Calculated properties

crystal  space group  system  theory  remark  result  measured
gaseous Rh(O)H2⁻  -  singlet, anion of: dihydridooxorhodium  B2GP-PLYP-D3(BJ)//ωB97X-D3(BJ)  -  singlet–triplet splitting ΔE_ST (triplet minus singlet, no ZPE) 0.31 eV  -
Cu2Al3  P-3m1  Cu vacancy  r2SCAN + dilute-defect thermodynamics  not checked against measurements  effective energy of formation of the defect at low temperature, stoichiometric crystal 0.30 eV  -
fluorinated bixbyite Y2O3(111), with 3.1 F per nm²  -  reaction Y* + F* + Hhfac(g) → Y(hfac)* + HF(g) at a top Y atom (originally bonded to 3 O and 3 F), 1.94 nm² cell  RPBE//r2SCAN+rVV10  not checked against measurements; a state may be metastable  energy of reaction for ligand uptake 1.34 eV  -
amorphous HfO2 with 6.7×10¹⁴ OH/cm²  -  reaction O-H* + Ru(tmm)(CO)3 → O-Ru(CO)3(tmm·H)* (Ru(tmm)(CO)3 = tricarbonyl(trimethylenemethane)ruthenium) at a full inhibitor layer of bis(dimethylamino)dimethylsilane (bound by SiMe2(NMe2)2 + H* → SiC4H12N* + C2H7N; 1.7 per nm²), less one molecule per cell,, in-plane cell area 1.19 nm²  r2SCAN+rVV10  not checked against measurements; one patch of a glass that a learned potential made  apparent barrier (transition state vs. separated reactants) 0.71 eV; surface reaction barrier starting from the adsorbed state 1.64 eV; inhibitor-induced shift in transition-state energy (inhibited minus uninhibited surface, each at its best site) 0.42 eV; final-state energy with products adsorbed, relative to reactants at infinite separation -0.52 eV  -
OSG (SiCOH) with one methyl group per three Si atoms (modeled as Si30C10O55H30)  -  one Cl2 molecule, most favorable site in one cell, center to nearest glass atom 2.51 Å before insertion, shortest contact after insertion 2.92 Å for Cl–H  r2SCAN+rVV10  not checked against measurements; the glass is a bond-switching model  solution energy (relative to the free gas, negative if bound) -0.54 eV; ΔZPE of dissolution 0.02 eV  -
low-density a-InGaZnO4 (ρ = 5.24 g/cm³)  -  O atom (bonded to 1 In, 1 Ga and 2 Zn; 3.95 Å from the defect) at an O vacancy holding one H (charge -1; as H on metal; the missing O was bonded to 1 Ga and 2 Zn; nearest metals Zn at 1.3 Å, Zn at 1.6 Å, Ga at 1.7 Å, In at 3.1 Å and Zn at 3.5 Å)  r2SCAN  not checked against measurements; a learned potential made the glass; metals trap two of the electrons, and in HSE06 such forms are almost never as stable as charge +1; without the cell's charged background, about 0.2 eV higher per unit of positive charge; with the core hole its sign may differ  initial-state O 1s core-level binding energy shift relative to the O average in the defect-free film -0.03 eV; initial-state ΔBE(O 1s) vs. the same atom without the defect 0.03 eV  -
Y–Ge co-doped polar o-phase ZrO2 (Pca2_1) with Y on 12.5% and Ge on 6.25% of cation sites, compensated by vacancies on 3.12% of O sites  -  zero stress, one Zr26Y4Ge2O62 special quasirandom structure (SQS)  r2SCAN+rVV10  not checked against measurements; the polar phase is strongly distorted  lattice parameter a 5.256 angstrom; b 5.102 angstrom; unit-cell parameter c 5.126 angstrom  -
amorphous oxide with a metal composition of In:Ga:Zn = 4:1:1  -  In atom (bonded to 5 O; 3.20 Å from the defect) at interstitial H (charge +1; as a hydroxyl; nearest metals In at 2.6 Å, In at 2.6 Å, In at 2.7 Å, In at 3.2 Å and In at 3.5 Å)  r2SCAN  not checked against measurements; a learned potential made the glass; the structure isn't a minimum in HSE06; without the cell's charged background, about 0.2 eV higher per unit of positive charge; with the core hole its sign may differ  initial-state In 1s core-level binding energy shift relative to the In average in the defect-free film 0.22 eV; initial-state ΔBE(In 1s) vs. the same atom without the defect -0.08 eV  -
the gas-phase reaction SiEt(OMe)3 → SiH(OMe)3 + C2H4  -  -  r2SCAN-D4//PBE0-D3(BJ)  not checked against measurements  enthalpy of activation at 298 K (one step) 326.7 kJ/mol  -
reaction CH3NH(a) → CH2NH(a) + H(a) on RhSi(011) in the MnP structure with Si termination (axes b < a < c)  -  -  harmonic transition-state theory on RPBE//rev-vdW-DF2  -  log10 of the rate constant of the forward reaction in s⁻¹ at 200 °C 2.3; log10 of the rate constant of the forward reaction in s⁻¹ at 300 °C 4.0; log10 of the rate constant of the forward reaction in s⁻¹ at 400 °C 5.1; common logarithm of the rate constant of the back reaction in s⁻¹ per site, at 300 °C and unit coverages 12.5  -
Mo5Ge3  I4/mcm  -  r2SCAN  -  lattice parameter a 9.845 angstrom; c-axis length 4.960 angstrom  a = 9.845, c = 4.965 Å (single crystal, single-crystal diffraction)
Ni(CH3N(CH3)CH2CHN(CH3)CH3) adsorbed on Ni-terminated δ-Ni2Si(100) (axes b < a < c)  -  -  rev-vdW-DF2  -  net Bader charge of the adsorbate 0.21 e; work function change upon adsorption at one adsorbate per 1.05 nm² -1.81 eV; highest harmonic vibrational frequency of the adsorbate 3042 cm⁻¹  -